First-principles data

- C11b TaNi2, under 9 GPa: r²SCAN density of states within about 0.2 eV of the Fermi energy 0.387 states/eV per atom, Fermi-surface average of vF 4.596 10⁵ m/s
- monoclinic Au1 Bi2 Pd1 Sn6 [No. 3], +1.2% (100) biaxial strain: GGA-PBEsol strain energy Es 1.610 meV per atom, mean in-plane normal stress in the tension-positive convention 0.953 GPa
- tetragonal niobium monoarsenide [No. 109], +1.5% (100) biaxial strain: PET-OMat-S (machine-learned potential) strain energy Es 4.985 meV per atom, mean in-plane normal stress in the tension-positive convention 2.988 GPa
- cubic dimercury oxide [No. 224], under 0.5 GPa: LDA (remark: doubtful) density of states within about 0.2 eV of the Fermi energy 0.227 states/eV per atom
- Ni2Cu3Al2 [R3m], -2% biaxial strain in the (0001) plane: GGA-PBEsol density of states within about 0.2 eV of the Fermi energy 0.488 states/eV per atom, strain energy Es 10.65 meV per atom
- monoclinic Al2 Fe1 Ni2 Zn1 [No. 6], +1% [001] uniaxial strain: GGA-PBE cell length a 6.377 Å, lattice parameter b 2.915 Å, lattice parameter c 8.176 Å, density ρ 6.715 g/cm3, mean distance to the closest neighbouring atom 2.474 Å, minimum first-shell distance around Al 2.438 Å
- wurtzite ZnTe [P63mc]: GGA-PBEsol density ρ 5.732 g/cm3, mean distance to the closest neighbouring atom 2.627 Å, cell length a 4.280 Å, lattice parameter c 7.046 Å, ⟨dNN⟩ (Zn site, 4-fold coordination) 2.628 Å; vs experimental value: a = 4.31, c = 7.09 Å (wurtzite, 298 K); ZnTe (zincblende, F-43m): density = 5.639 g/cm³
- Ge4NH4Cl, sheet: GGA-PBE theoretical min. direct gap 1.392 eV
- cubic Al1 O6 Pb2 Ta1 [No. 225]: SevenNet-0 (machine-learned potential) polycrystalline longitudinal sound velocity 5.432 km s⁻¹, isotropic aggregate VS 2.909 km s⁻¹, Debye temperature (elastic) 417.7 K
- cubic Au1 Pt1 [No. 221]: PET-OMAD-S (machine-learned potential) relative energy E_rel vs. the CuPt-type polymorph 107.1 meV per atom
- rhombohedral Ga1 N5 Sc3 Y1 [No. 160]: GGA-PBE hole effective mass (harmonic mean over directions) 0.580 m_e, VRH shear modulus G 101.6 GPa, Hill-averaged Young's modulus 258.1 GPa, elastic modulus C11 353.5 GPa, elastic modulus C12 121.1 GPa
- tetragonal Ag1 Al2 Co1 [No. 123], -1% (001) biaxial strain: PET-OMat-S (machine-learned potential) lowest Γ-point phonon frequency excluding acoustic modes (imaginary reported as negative) 79.69 1/cm
- trigonal Pt1 S2 Se2 Sn1 [No. 156], +1.2% [1-100] uniaxial strain: r2SCAN+D3(BJ) volume 23 Å^3/atom
- tetragonal Co3 Fe4 Pt1 [No. 123], under biaxial strain of +2% in the (100) plane, other dimensions fixed: GGA-PBE total magnetic moment per atom 2.2 μB/atom
- cubic Al3 Cu1 [No. 221]: r²SCAN theoretical Eg 0.0 eV
- monoclinic Ba1 O8 P2 V1 [No. 15]: PBE+U maximum spin magnetic moment on a single atom 1.030 Bohr magnetons
- tetragonal ordered Sn0.125Si0.375Ge0.5 [No. 115], uniaxial strain ∥ [001]: +1.6%, transverse dimensions constant: GFN1-xTB (tight binding) strain energy Es 1.985 meV per atom, axial stress under uniaxial loading (tensile positive) 1.622 GPa
- rhombohedral Cs2 F1 H1 [No. 166], +2.4% [0001] uniaxial strain: HSE06@PBE theoretical Eg 4.1 eV
- orthorhombic ordered BaZr0.5Ti0.5O3 [No. 38]: GGA-PBE εs 46
- hexagonal-diamond Ge [P63/mmc], at 4.5 GPa: GGA-PBEsol relative volume variation -5.713 %
- Zr3GeO8 [Immm]: rigid-ion Morse (force field) volume 12 Å^3/atom; vs experimental value: Zr3GeO8 (I-42m): volume = 10.91 Å³/atom (diffraction)
- NaCl-type potassium iodide: GW (G₀W₀@PBE) theoretical Eg 6.3 eV; vs experimental value: band gap = 6.0 eV (rocksalt)
- cubic tricesium antimonide: PET-OMAD-S (machine-learned potential) volume 46 Å^3/atom
- Zn2PI [R3m]: GGA-PBEsol volume 25 Å^3/atom
- rhombohedral In1 Sb1 Se3 [No. 160]: r2SCAN+D3(BJ) theoretical Eg 0.7 eV; vs experimental value: In1 Sb1 Se3 (α, orthorhombic): band gap = 1.1 eV
- B2 ScRu, +0.75% (001) biaxial strain: GGA-PBE (remark: without LO-TO splitting) highest optical phonon frequency at Γ 207 1/cm
- monoclinic As1 Ni2 P1 S2 [No. 4], -1% (001) biaxial strain: GGA-PBE density of states within about 0.4 eV of the Fermi energy 0.504 states/eV per atom, strain energy Es 2.290 meV per atom, mean in-plane normal stress in the tension-positive convention -2.418 GPa
- sphalerite (zinc monosulfide), -1.6% [001] uniaxial strain: GGA-PBE lowest Γ-point phonon frequency excluding acoustic modes (imaginary reported as negative) 262.1 1/cm
- Ge2PBr, sheet, +1.2% biaxial strain in its plane: GGA-PBEsol electron affinity (EA) 4.6 eV
- δ-hafnium(III) nitride: WC volume 11 Å^3/atom; vs experimental value: volume = 11.53 Å³/atom (diffraction)
- In3GaAs2Sb2 [Cm], +1.2% biaxial strain in the (010) plane: r²SCAN strain energy Es 2.837 meV per atom, mean in-plane normal stress in the tension-positive convention 1.259 GPa
- Ca4GeN4 [P21/c], +1.5% biaxial strain in the (010) plane: GGA-PBEsol conduction-band effective mass 0.33 m_e